Computed values

- Ca$_{2}$N (calcium subnitride) [No. 166]: LDA (VWN) density of states within about 0.2 eV of the Fermi level 0.320 states/eV per atom, mean Fermi velocity 4.339 10⁵ m/s
- Hf2Zr5CN6 [Cm]: PET-OMat-S (machine-learned potential) (remark: without LO-TO splitting) highest zone-center phonon 589 cm-1
- ZrHf$_{2}$CN$_{2}$ [No. 5]: DFT (PBE) formation energy -1.56 eV/atom
- AgCo [No. 65]: DFT (PBEsol) volume 14.0 Å³/atom
- ZnPb$_{2}$S$_{3}$ [No. 156]: DFT (PBE) formation energy -0.47 eV/atom
- rock-salt indium mononitride, biaxially strained by +1.5% in the (001) plane: RPBE (remark: without LO-TO splitting) highest zone-center phonon 281 cm-1 [observed: InN (F-43m): highest zone-centre phonon 457 cm⁻¹ (film, Raman scattering)]
- V$_{4}$HfN$_{5}$ [No. 87]: WC density of states within about 0.2 eV of the Fermi level 0.529 states/eV per atom
- MnHfPb$_{2}$O$_{6}$ [No. 99]: PBE+U magnetic moment 0.30 μB/atom
- LiReSbBi [I4/mmm]: PW91 formation energy 0.31 eV/atom
- P-aurous bromide, biaxially strained by -2.4% in the (001) plane: PBE+D3(BJ) (remark: doubtful) hole mass (harmonic mean over directions) 0.553 m_e
- NaGaSSe, sheet: DFT (PBE) density of states within about 0.2 eV of the Fermi level 1.153 states/eV per atom
- K2TaNbO6 [R3m], -3% biaxial strain in the (11-20) plane: DFT (PBE) calculated band gap 2.12 eV [observed: unstrained KTa0.5Nb0.5O3 (alloy): band gap 3.6 eV]